At the r²SCAN+U shifted to the HSE06 gap level, ZnCoGeO4 in P4_122, No. 91 shows a long-wavelength index of refraction of 1.94, a high-frequency relative permittivity of 3.77, a refractive index at 589 nm of 1.98, a long-wavelength birefringence of 0.004, a double refraction for 589 nm light of 0.006 and a constringence of 34.

According to r²SCAN shifted to the HSE06 gap, Ca3Ce2NpN6 in C2/m, No. 12 has a long-wavelength index of refraction of 2.80, a high-frequency relative permittivity of 7.83, a refractive index at 589 nm of 2.55, a long-wavelength birefringence of 0.320, a double refraction for 589 nm light of 0.216 and a direct-transition absorption onset at α = 1 × 10⁴ cm⁻¹ of 1.59 eV.

According to r²SCAN+rVV10 shifted to the HSE06 gap, NaBiTeS in R3m has a long-wavelength index of refraction of 3.28, a high-frequency relative permittivity of 10.7, a refractive index at 589 nm of 4.17, a long-wavelength birefringence of 0.320, a double refraction for 589 nm light of 0.845 and a direct-transition absorption onset at α = 1 × 10⁴ cm⁻¹ of 2.13 eV.

At the r²SCAN+U shifted to the HSE06 gap level, Cs3Na2UCl9 in P-3m1, No. 164 shows a long-wavelength index of refraction of 1.64, a high-frequency relative permittivity of 2.69, a refractive index at 589 nm of 1.67, a long-wavelength birefringence of 0.010, a double refraction for 589 nm light of 0.012 and a constringence of 38.

At the r²SCAN+rVV10 shifted to the HSE06 gap level, RbS3 in P-1, No. 2 shows a long-wavelength index of refraction of 2.36, a high-frequency relative permittivity of 5.55, a long-wavelength birefringence of 1.036, a double refraction for 589 nm light of 0.863, a direct-transition absorption onset at α = 1 × 10⁴ cm⁻¹ of 1.50 eV and a calculated absorption threshold measured from the band-gap energy of 0.02 eV.

At the r²SCAN+rVV10 shifted to the HSE06 gap level, Cs2EuMgSb2 in P-4m2 shows a long-wavelength index of refraction of 2.50, a high-frequency relative permittivity of 6.24, a refractive index at 589 nm of 2.90, a long-wavelength birefringence of 0.063, a double refraction for 589 nm light of 0.190 and a direct-transition absorption onset at α = 1 × 10⁴ cm⁻¹ of 1.69 eV.

At the r²SCAN+rVV10 shifted to the HSE06 gap level, Tl4Mg3Cl10 in I4/mmm, No. 139 shows a long-wavelength index of refraction of 1.92, a high-frequency relative permittivity of 3.69, a refractive index at 589 nm of 1.97, a long-wavelength birefringence of 0.007, a double refraction for 589 nm light of 0.007 and a constringence of 29.

According to r²SCAN+rVV10 shifted to the HSE06 gap, C7H9N3O2 in P-1 has a long-wavelength index of refraction of 1.83, a high-frequency relative permittivity of 3.35, a refractive index at 589 nm of 1.92, a long-wavelength birefringence of 0.714, a double refraction for 589 nm light of 0.874 and a direct-transition absorption onset at α = 1 × 10⁴ cm⁻¹ of 3.68 eV.

According to r²SCAN shifted to the HSE06 gap, La2SeSF2 in P4mm, No. 99 has a long-wavelength index of refraction of 2.36, a high-frequency relative permittivity of 5.55, a refractive index at 589 nm of 2.49, a long-wavelength birefringence of 0.152, a double refraction for 589 nm light of 0.205 and a direct-transition absorption onset at α = 1 × 10⁴ cm⁻¹ of 2.79 eV.

According to r²SCAN shifted to the HSE06 gap, BaBe(AsO4)F in Cc, No. 9 has a long-wavelength index of refraction of 1.69, a high-frequency relative permittivity of 2.84, a refractive index at 589 nm of 1.70, a long-wavelength birefringence of 0.009, a double refraction for 589 nm light of 0.010 and a constringence of 65.

According to r²SCAN+rVV10 shifted to the HSE06 gap, C18H15ClN2O2 in P-1, No. 2 has a long-wavelength index of refraction of 1.80, a high-frequency relative permittivity of 3.23, a refractive index at 589 nm of 1.85, a long-wavelength birefringence of 0.277, a double refraction for 589 nm light of 0.318 and a constringence of 21.

At the r²SCAN shifted to the HSE06 gap + spin-orbit coupling level, YbAl2Cl8 in I4_1/acd, No. 142 shows a long-wavelength index of refraction of 1.61, a high-frequency relative permittivity of 2.60, a refractive index at 589 nm of 1.63, a long-wavelength birefringence of 0.006, a double refraction for 589 nm light of 0.007 and a constringence of 45.

According to r²SCAN+rVV10 shifted to the HSE06 gap, NH4InBr4 in I41/a has a long-wavelength index of refraction of 1.79, a high-frequency relative permittivity of 3.22, a refractive index at 589 nm of 1.84, a long-wavelength birefringence of 0.004, a double refraction for 589 nm light of 0.006 and a constringence of 25.

At the r²SCAN+rVV10 shifted to the HSE06 gap level, BaSrMnSe3 in Pnma, No. 62 shows a long-wavelength index of refraction of 2.34, a high-frequency relative permittivity of 5.48, a refractive index at 589 nm of 2.49, a long-wavelength birefringence of 0.040, a double refraction for 589 nm light of 0.054 and a direct-transition absorption onset at α = 1 × 10⁴ cm⁻¹ of 3.04 eV.

According to r²SCAN shifted to the HSE06 gap, MnPt2O6 in P-31m has a long-wavelength index of refraction of 3.39, a high-frequency relative permittivity of 11.5, a refractive index at 589 nm of 3.53, a long-wavelength birefringence of 0.090, a double refraction for 589 nm light of 0.549 and a direct-transition absorption onset at α = 1 × 10⁴ cm⁻¹ of 1.35 eV.

According to r²SCAN+rVV10 shifted to the HSE06 gap, CsMgAuS2 in Cmme has a long-wavelength index of refraction of 2.19, a high-frequency relative permittivity of 4.78, a refractive index at 589 nm of 2.29, a long-wavelength birefringence of 0.093, a double refraction for 589 nm light of 0.109 and a constringence of 15.

At the r²SCAN shifted to the HSE06 gap level, ordered Ba1.5Ca0.5Sn in Ibam, No. 72 shows a long-wavelength index of refraction of 3.81, a high-frequency relative permittivity of 14.6, a refractive index at 589 nm of 4.08, a long-wavelength birefringence of 0.184, a double refraction for 589 nm light of 0.754 and a direct-transition absorption onset at α = 1 × 10⁴ cm⁻¹ of 0.50 eV.

Experimentally, SnSe2 (P-3m1) has a refractive index of 2.88 (at 589 nm, least principal value), an electronic permittivity of 9.4 (along c) and a size of the birefringence of 0.38 (CdI2 type, single crystal, at 1000 nm). At the r²SCAN+rVV10 shifted to the HSE06 gap level, 1T-SnSe2 in P-3m1 shows a long-wavelength index of refraction of 3.06, a high-frequency relative permittivity of 9.38, a refractive index at 589 nm of 3.79, a long-wavelength birefringence of 0.073, a double refraction for 589 nm light of 0.469 and a direct-transition absorption onset at α = 1 × 10⁴ cm⁻¹ of 1.86 eV.

At the r²SCAN+rVV10 shifted to the HSE06 gap level, C8H4N16O2 in P2_1/c, No. 14 shows a long-wavelength index of refraction of 1.88, a high-frequency relative permittivity of 3.55, a refractive index at 589 nm of 1.98, a long-wavelength birefringence of 0.180, a double refraction for 589 nm light of 0.151 and a constringence of 9.9.

According to r²SCAN+U+rVV10 shifted to the HSE06 gap, MnBrCl2 in C2/m, No. 12 has a long-wavelength index of refraction of 2.20, a high-frequency relative permittivity of 4.85, a refractive index at 589 nm of 2.65, a long-wavelength birefringence of 0.597, a double refraction for 589 nm light of 1.069 and a direct-transition absorption onset at α = 1 × 10⁴ cm⁻¹ of 1.99 eV.

According to r²SCAN+rVV10 shifted to the HSE06 gap, AlTi4Te8 in F-43m, No. 216 has a long-wavelength index of refraction of 4.26, a high-frequency relative permittivity of 18.1, a refractive index at 589 nm of 3.39, a direct-transition absorption onset at α = 1 × 10⁴ cm⁻¹ of 0.59 eV, a calculated absorption threshold measured from the band-gap energy of 0.03 eV and a direct-transition absorption onset at α = 10 × 10⁴ cm⁻¹ of 0.80 eV.

According to r²SCAN+rVV10 shifted to the HSE06 gap, Dy(OH)2Cl in P2_1/m, No. 11 has a long-wavelength index of refraction of 1.81, a high-frequency relative permittivity of 3.29, a refractive index at 589 nm of 1.84, a long-wavelength birefringence of 0.054, a double refraction for 589 nm light of 0.056 and a constringence of 55.

According to r²SCAN+rVV10 shifted to the HSE06 gap, Ba3Al2Bi4 in C2/c, No. 15 has a long-wavelength index of refraction of 3.57, a high-frequency relative permittivity of 12.7, a refractive index at 589 nm of 4.07, a long-wavelength birefringence of 0.192, a double refraction for 589 nm light of 0.472 and a direct-transition absorption onset at α = 1 × 10⁴ cm⁻¹ of 1.18 eV.

According to r²SCAN shifted to the HSE06 gap, Tl3Al2(PO4)3 in Pnma, No. 62 has a long-wavelength index of refraction of 1.83, a high-frequency relative permittivity of 3.35, a refractive index at 589 nm of 1.87, a long-wavelength birefringence of 0.047, a double refraction for 589 nm light of 0.059 and a constringence of 31.